First-principles data

We ran PBEsol on CrAu2Pd [#123] and found that its compression modulus is 171 GPa.
When ScCo3B2 [#191] is calculated with HSE06, the cell volume per atom is 9.9 A^3/atom. Experimentally, it has a volume of 10.23 Å³/atom (diffraction).
When Pb2Hg2S3Se [#166] is calculated with PBEsol, the lowest q = 0 optical phonon frequency ν_opt (minus sign if imaginary) is -57.27 cm^-1.
We ran r²SCAN on TiSb2O6F2 [#147] (remark: doubtful) and found that its CBM effective mass is 1.42 m_e.
When fluorite-type PtSn2 ((110) biaxial strain, ε = -1.2%) is calculated with optB88-vdW, the cell volume per atom is 24.2 A^3/atom. When unstrained PtSn2 (Fm-3m) is measured, the volume is 22.25 Å³/atom (diffraction).
When GaAl2BSb4 [#6] is calculated with r²SCAN, the ΔH_f is -0.02 eV atom⁻¹.
When PtSiP2 [#115] is calculated with HSE06 (remark: doubtful: it includes the strain energy of another functional's geometry), the ΔH_f is -0.38 eV atom⁻¹.
When TiMoTe4 [#187] is calculated with r2SCAN+rVV10, the density of states within about 0.2 eV of the Fermi energy is 0.233 states/eV per atom.